DFT results

| Compound | Space group | Case | Method | Calculated E$_g$^dir [eV] | measured |
|---|---|---|---|---|---|
| hcp Kr | P63/mmc | at 1.5 GPa | r²SCAN+D3(BJ) | 8.189 | Kr (Fm-3m) at ambient pressure: band gap 11.6 eV (exciton series limit in absorption and reflection) |
| CsCN (cesium cyanide) | Pmmn | - | DD-r²SCANH | 9.813 | - |
| MgZnSSe | Pm | biaxial ε$_∥$ = +1.6%, (001) plane | hybrid DFT (HSE06) | 3.141 | - |
| C$_{16}$H$_4$F$_6$As$_2$S$_2$ | P$\bar{1}$ | - | DFT (r2SCAN) | 1.703 | - |
| InAl$_2$P$_2$As | P3m1 | - | B3PW91 | 2.050 | - |
| InBrI$_2$ | P$\bar{1}$ | 4 GPa | GW (G0W0@HSE06) | 2.670 | - |
| Mg$_2$Al$_2$Te$_5$ | P$\bar{3}$m1 | - | HSE06+D3(BJ) | 1.573 | - |
| BaCa3S4 | Cmmm | on the lattice of SrCa3S4 | hybrid DFT (HSE06) | 3.093 | - |